First-principles data

MgS in F-43m, -0.75% uniaxial strain along [111]; r2SCAN; energy difference ΔE with respect to the unstrained lattice 0.378 meV per atom; uniaxial stress σ (positive in tension) -0.606 GPa
AlC2LiO6 in R-3; BLYP; effective mass of electrons 1.12 m₀
cubic potassium hexabromostannate; HSE06; theoretical band gap 2.28 eV
ordered Mg0.4Zn0.6O in I-4m2; rigid-ion Morse (force field) (remark: without LO-TO splitting); highest phonon wavenumber at q = 0 (without LO–TO splitting) 697 cm⁻¹
O6Ta2V in Cmmm; PBE; volume per atom 11.6 Å³/atom; vs measured: O6Ta2V (P42/mnm): volume 11.05 Å³/atom (diffraction)
HfSiC2 in P63mc; PBEsol; lattice parameter a 3.346 Å; c-axis lattice parameter 10.71 Å; crystal density 7.375 g/cm³; nearest-neighbor distance averaged over all atoms 1.945 Å
GeMoSi in I4mm, -1.5% uniaxial strain along [001]; PBE (remark: doubtful); density of states within about 0.2 eV of the Fermi energy 0.099 states/eV per atom
B2Eu2MgO6 in R-3m; PBE+U; lattice parameter a 5.234 Å; c-axis lattice parameter 16.27 Å
η2-AlCu in C2/m, +2.4% biaxial strain in the (100) plane; PET-MAD-S 1.6 (machine-learned potential); energy difference ΔE with respect to the unstrained lattice 11.34 meV per atom; average in-plane stress (tensile positive) 5.426 GPa
AuHgPb8 in C222, -1.5% biaxial strain in the (010) plane; MACE-MPA-0 (machine-learned potential); energy difference ΔE with respect to the unstrained lattice 0.590 meV per atom; average in-plane stress (tensile positive) -0.212 GPa
SnC5Si2 in P3m1; PW91; volume per atom 11.1 Å³/atom
Hf3S4Se2, sheet, +1.5% biaxial strain in its plane; r2SCAN (remark: doubtful); CBM depth below vacuum 4.86 eV
Al7P3As2Sb2 in R3m, -1.5% biaxial strain in the (0001) plane; r2SCAN; theoretical band gap 0.40 eV
NaCl-type cadmium telluride, -3% biaxial strain in the (001) plane; revPBE; density of states within about 0.2 eV of the Fermi energy 0.382 states/eV per atom; average electron speed at the Fermi level 5.759 10⁵ m/s
CdIn2 in I4/mmm; SCAN; theoretical band gap 0.00 eV
AlCoGa in F-43m; PBEsol; crystal density 5.844 g/cm³; nearest-neighbor distance averaged over all atoms 2.431 Å; lattice parameter a 5.613 Å; mean distance between the cobalt site and the 8 closest atoms 2.431 Å